{"formula": "AgCaSi3", "sg": "I4mm", "xc": "r²SCAN", "room-temperature resistivity [μΩ cm]": 30}
{"formula": "GaScZr", "sg": "P4/nmm", "xc": "r²SCAN", "room-temperature resistivity [μΩ cm]": 49}
{"formula": "Ca4GeP", "sg": "P4/mmm", "xc": "r²SCAN", "room-temperature resistivity [μΩ cm]": 54}
{"formula": "AgAu2Y3", "sg": "P4/mmm", "xc": "r²SCAN", "room-temperature resistivity [μΩ cm]": 26}
{"formula": "CuSn2", "sg": "Fm-3m", "xc": "PBEsol", "room-temperature resistivity [μΩ cm]": 7}
{"formula": "fluorite-type cobalt disilicide", "sg": "Fm-3m", "xc": "r²SCAN", "room-temperature resistivity [μΩ cm]": 9, "observed": "resistivity 15 μΩ cm (single crystal, 298 K, high residual resistivity from defects)"}
{"formula": "Al4NiTi", "sg": "Amm2", "xc": "r²SCAN", "room-temperature resistivity [μΩ cm]": 23}
{"formula": "Ag3Mg", "sg": "I4/mmm", "xc": "PBEsol", "room-temperature resistivity [μΩ cm]": 3}
{"formula": "Al2LaNi", "sg": "Cmcm", "xc": "PBEsol", "room-temperature resistivity [μΩ cm]": 32}
{"formula": "LuPd2Sn", "sg": "Fm-3m", "xc": "r²SCAN", "room-temperature resistivity [μΩ cm]": 44, "observed": "resistivity 64.4 μΩ cm (polycrystal, 300 K, ac van der Pauw four-probe)"}
{"formula": "AuBaPd2", "sg": "R-3m", "xc": "r²SCAN", "room-temperature resistivity [μΩ cm]": 9}
{"formula": "BCo2SiZr", "sg": "I4mm", "xc": "PBEsol", "room-temperature resistivity [μΩ cm]": 17}
{"formula": "LiPt2Y", "sg": "I4/mmm", "case": "on the lattice of YPt2Cu", "xc": "r²SCAN", "room-temperature resistivity [μΩ cm]": 19}
{"formula": "Al4CuPd2", "sg": "P4/mmm", "xc": "PBEsol", "room-temperature resistivity [μΩ cm]": 8}
{"formula": "PdTa2", "sg": "I4/mcm", "xc": "r²SCAN", "room-temperature resistivity [μΩ cm]": 68}
{"formula": "Al3Hf2Zr2", "sg": "P6/mmm", "xc": "r²SCAN", "room-temperature resistivity [μΩ cm]": 26}
{"formula": "B2Ir2La", "sg": "Fddd", "xc": "PBEsol", "room-temperature resistivity [μΩ cm]": 45}
{"formula": "TiVW2N4", "sg": "Amm2", "xc": "PBEsol", "room-temperature resistivity [μΩ cm]": 19}
{"formula": "Ir3Ti4W", "sg": "I4/mmm", "xc": "r²SCAN", "room-temperature resistivity [μΩ cm]": 32}
{"formula": "NiSi2", "sg": "Cmce", "xc": "r²SCAN", "room-temperature resistivity [μΩ cm]": 19, "observed": "NiSi2 (Fm-3m): resistivity 50 μΩ cm (approximate)"}
{"formula": "CaNb2Ru3", "sg": "P4/mmm", "xc": "PBEsol", "room-temperature resistivity [μΩ cm]": 27}
{"formula": "Ti2WB2", "sg": "P4/mbm", "xc": "PBEsol", "room-temperature resistivity [μΩ cm]": 11}
{"formula": "NVW", "sg": "Imma", "xc": "PBEsol", "room-temperature resistivity [μΩ cm]": 31}
{"formula": "ScTiP2", "sg": "P4/mmm", "xc": "r²SCAN", "room-temperature resistivity [μΩ cm]": 34}
{"formula": "Ag2Al5", "sg": "C2/m", "xc": "PBEsol", "room-temperature resistivity [μΩ cm]": 7}
{"formula": "InRh2Sn", "sg": "P4/mmm", "xc": "PBEsol", "room-temperature resistivity [μΩ cm]": 21}
{"formula": "hexagonal molybdenum phosphide", "case": "-2% biaxial strain in the (11-20) plane", "xc": "r²SCAN", "room-temperature resistivity [μΩ cm]": 11}
{"formula": "V6PtMg", "sg": "Pm-3", "xc": "r²SCAN", "remark": "doubtful", "room-temperature resistivity [μΩ cm]": 145}
{"formula": "CNNb2Ru2", "sg": "Pm", "case": "on the lattice of Mo2Ru2CN", "xc": "PBEsol", "room-temperature resistivity [μΩ cm]": 51}
{"formula": "MgNZr3", "sg": "Pm-3m", "xc": "PBEsol", "room-temperature resistivity [μΩ cm]": 28}
{"formula": "Ba4PSb", "sg": "P4/mmm", "case": "on the lattice of Ba4AsP", "xc": "PBEsol", "room-temperature resistivity [μΩ cm]": 80}
{"formula": "CHf2N2Nb", "sg": "Imm2", "xc": "PBEsol", "room-temperature resistivity [μΩ cm]": 26}